DFT results

When spinel magnesium chromite is calculated with AM05, the spin magnetic moment μS on the chromium atom is 2.30 Bohr magnetons. In experiments on MgCr2O4 (Fd-3m), the ordered moment is 2.63 μB (for Cr, 4.2 K). We ran DFT-LDA on W5Si3-type Cr5Si3 and found that its spin magnetic moment μS on the chromium atom is 0.00 Bohr magnetons and its spin magnetic moment μS on the silicon atom is 0.00 Bohr magnetons. When CrSb2 in Pnnm is calculated with SCAN, the spin magnetic moment μS on the chromium atom is 2.98 Bohr magnetons. In experiments on it, the ordered moment is 1.9 μB (orthorhombic marcasite, for Cr, neutron diffraction).